wolframite-type NiMoO4 (P2/c) / HSE06 hybrid DFT / largest atom-resolved magnetic moment: 1.71 μ_B / volume magnetization μ0M: 0.00 T / FM stabilisation energy against the most favourable competing order: -10 meV per magnetic atom [lab value: NiMoO4 (C2/m): ordered moment = 1.45 μB (for Ni, 1.5 K, neutron powder diffraction)]
BaCoSiO4 (P63) / r²SCAN+U+rVV10 (remark: the magnetic order is undecided) / largest atom-resolved magnetic moment: 2.49 μ_B / volume magnetization μ0M: 0.00 T / FM stabilisation energy against the most favourable competing order: -2 meV per magnetic atom
eta-Mo4Co2C / r2SCAN meta-GGA / largest atom-resolved magnetic moment: 1.04 μ_B / volume magnetization μ0M: 0.24 T / absolute spin polarisation at the Fermi level: 35 % / FM stabilisation energy against the most favourable competing order: 23 meV per magnetic atom
LiSnVO4 (Imma) / r²SCAN+U+rVV10 / largest atom-resolved magnetic moment: 1.54 μ_B / volume magnetization μ0M: 0.00 T / FM stabilisation energy against the most favourable competing order: -7 meV per magnetic atom
Y2V2O7 (P-1) / r²SCAN+U (remark: the magnetic order is undecided) / largest atom-resolved magnetic moment: 1.29 μ_B / volume magnetization μ0M: 0.15 T
MgAlCrS4 (Imma) / r2SCAN meta-GGA / largest atom-resolved magnetic moment: 2.78 μ_B / volume magnetization μ0M: 0.00 T / FM stabilisation energy against the most favourable competing order: -7 meV per magnetic atom
Tm5RuIn4 (P4/mmm) / r2SCAN meta-GGA (remark: 4f moments left out) / largest atom-resolved magnetic moment: 0.17 μ_B / volume magnetization μ0M: 0.01 T / absolute spin polarisation at the Fermi level: 3 %
Ba2LaFe3O9 (P-3m1) / r2SCAN meta-GGA / largest atom-resolved magnetic moment: 3.60 μ_B / volume magnetization μ0M: 0.00 T / FM stabilisation energy against the most favourable competing order: -63 meV per magnetic atom
NbFeB (P-62m) / r2SCAN meta-GGA / largest atom-resolved magnetic moment: 1.82 μ_B / volume magnetization μ0M: 0.13 T / absolute spin polarisation at the Fermi level: 28 % / FM stabilisation energy against the most favourable competing order: -128 meV per magnetic atom
2H delafossite CuCrO2 / r²SCAN+U+rVV10 / largest atom-resolved magnetic moment: 2.42 μ_B / volume magnetization μ0M: 0.00 T / FM stabilisation energy against the most favourable competing order: -10 meV per magnetic atom [lab value: CuCrO2 (R-3m): ordered moment = 2.8 μB (single crystal, for Cr, 5 K, neutron diffraction)]
Fe8Al (R-3) / r2SCAN meta-GGA / largest atom-resolved magnetic moment: 2.76 μ_B / volume magnetization μ0M: 2.20 T / absolute spin polarisation at the Fermi level: 34 % / FM stabilisation energy against the most favourable competing order: 253 meV per magnetic atom
Mg3Cr2S6 (P-31c) / r2SCAN meta-GGA / largest atom-resolved magnetic moment: 2.75 μ_B / volume magnetization μ0M: 0.00 T / FM stabilisation energy against the most favourable competing order: -2.7 meV per magnetic atom
CaCoN (P42/mmc) / r2SCAN meta-GGA / largest atom-resolved magnetic moment: 1.40 μ_B / volume magnetization μ0M: 0.00 T / FM stabilisation energy against the most favourable competing order: -241 meV per magnetic atom
Co9Si4B2 (I-42m) / r2SCAN meta-GGA / largest atom-resolved magnetic moment: 0.85 μ_B / volume magnetization μ0M: 0.498 T / absolute spin polarisation at the Fermi level: 17 % / FM stabilisation energy against the most favourable competing order: 44 meV per magnetic atom
Li2CeMnO4 (I-4m2) / r²SCAN+U / largest atom-resolved magnetic moment: 4.20 μ_B / volume magnetization μ0M: 0.00 T / FM stabilisation energy against the most favourable competing order: -33 meV per magnetic atom
Sr2GdCu3O7 (Pmmm) / r²SCAN+U / largest atom-resolved magnetic moment: 6.88 μ_B / volume magnetization μ0M: 0.00 T / absolute spin polarisation at the Fermi level: 0.00 % / FM stabilisation energy against the most favourable competing order: -41 meV per magnetic atom
U2N2S (P-3m1) / r2SCAN meta-GGA / largest atom-resolved magnetic moment: 1.51 μ_B / volume magnetization μ0M: 0.00 T / absolute spin polarisation at the Fermi level: 0.00 % / FM stabilisation energy against the most favourable competing order: -10.2 meV per magnetic atom [lab value: ordered moment = 1.3 μB (for U, 4.2 K)]
CrIn4 (Im-3m) / r2SCAN meta-GGA / largest atom-resolved magnetic moment: 3.04 μ_B / volume magnetization μ0M: 0.00 T / absolute spin polarisation at the Fermi level: 0.00 % / FM stabilisation energy against the most favourable competing order: -329 meV per magnetic atom
Mn3FeGe4 (R3) / r2SCAN meta-GGA (remark: the magnetic order is undecided) / largest atom-resolved magnetic moment: 2.79 μ_B / volume magnetization μ0M: 1.01 T / absolute spin polarisation at the Fermi level: 7 % / FM stabilisation energy against the most favourable competing order: 3 meV per magnetic atom
C15b ZrNi5 / r2SCAN meta-GGA / largest atom-resolved magnetic moment: 0.70 μ_B / volume magnetization μ0M: 0.25 T / absolute spin polarisation at the Fermi level: 61 % / FM stabilisation energy against the most favourable competing order: 63 meV per magnetic atom
Fe6GaSi (P4/mmm) / r2SCAN meta-GGA / largest atom-resolved magnetic moment: 2.72 μ_B / volume magnetization μ0M: 1.80 T / absolute spin polarisation at the Fermi level: 37 % / FM stabilisation energy against the most favourable competing order: 117 meV per magnetic atom
Na2NbH6 (P-62m) / r2SCAN meta-GGA / largest atom-resolved magnetic moment: 0.21 μ_B / volume magnetization μ0M: 0.00 T / absolute spin polarisation at the Fermi level: 0.00 % / FM stabilisation energy against the most favourable competing order: -11 meV per magnetic atom
Co21Sn2B6 (Fm-3m) / r2SCAN meta-GGA / largest atom-resolved magnetic moment: 2.13 μ_B / volume magnetization μ0M: 1.08 T / absolute spin polarisation at the Fermi level: 51 % / FM stabilisation energy against the most favourable competing order: 25 meV per magnetic atom [lab value: saturation moment per atom = 0.514 μB (tau (Cr23C6 type), per Co atom, extrapolated to 0 K and infinite field)]
Mn2V3O8 (C2/m) / HSE06 hybrid DFT / largest atom-resolved magnetic moment: 4.17 μ_B / volume magnetization μ0M: 0.00 T / FM stabilisation energy against the most favourable competing order: -8 meV per magnetic atom
LiCo2Ni8 (C2/m) / r2SCAN meta-GGA / largest atom-resolved magnetic moment: 2.01 μ_B / volume magnetization μ0M: 0.92 T / absolute spin polarisation at the Fermi level: 65 % / FM stabilisation energy against the most favourable competing order: 36 meV per magnetic atom
bcc Fe (Im-3m) / r2SCAN meta-GGA / largest atom-resolved magnetic moment: 2.81 μ_B / volume magnetization μ0M: 2.62 T / absolute spin polarisation at the Fermi level: 66 % / FM stabilisation energy against the most favourable competing order: 365 meV per magnetic atom [lab value: ordered moment = 2.2 μB (for Fe, neutron scattering), saturation magnetisation = 2.16 T (bcc, 293 K)]
YMn2Co4Ge6 (Cmmm) / r2SCAN meta-GGA / largest atom-resolved magnetic moment: 3.20 μ_B / volume magnetization μ0M: 0.00 T / absolute spin polarisation at the Fermi level: 0.00 % / FM stabilisation energy against the most favourable competing order: -12 meV per magnetic atom
V5Cr4Ru (R-3m) / r2SCAN meta-GGA / largest atom-resolved magnetic moment: 1.73 μ_B / volume magnetization μ0M: 0.16 T / absolute spin polarisation at the Fermi level: 60 %
MnP3O9 (Cc) / r²SCAN+U (remark: the magnetic order is undecided) / largest atom-resolved magnetic moment: 3.38 μ_B / volume magnetization μ0M: 0.10 T / FM stabilisation energy against the most favourable competing order: 0.0 meV per magnetic atom
cubic quadruple perovskite NdMn7O12 / r2SCAN meta-GGA (remark: 4f moments left out) / largest atom-resolved magnetic moment: 3.42 μ_B / volume magnetization μ0M: 1.59 T / absolute spin polarisation at the Fermi level: 100 % / FM stabilisation energy against the most favourable competing order: 6 meV per magnetic atom [lab value: NdMn7O12 (monoclinic quadruple perovskite I2/m, C2/m): ordered moment = 3.73 μB (for Mn, 1.5 K, neutron powder diffraction)]
MnCo3 (Pmmn) / r2SCAN meta-GGA / largest atom-resolved magnetic moment: 3.38 μ_B / volume magnetization μ0M: 2.23 T / absolute spin polarisation at the Fermi level: 69 % / FM stabilisation energy against the most favourable competing order: 56.5 meV per magnetic atom [lab value: Co0.75Mn0.25 (alloy, Fm-3m): ordered moment = 0.6 μB (for Co, average moment), saturation moment per atom = 0.5 μB (magnetisation)]
CrF3 (R-3c) / r²SCAN+U / largest atom-resolved magnetic moment: 2.40 μ_B / volume magnetization μ0M: 0.00 T / FM stabilisation energy against the most favourable competing order: -7 meV per magnetic atom [lab value: ordered moment = 3 μB (rhombohedral VF3 type, for Cr, neutron diffraction)]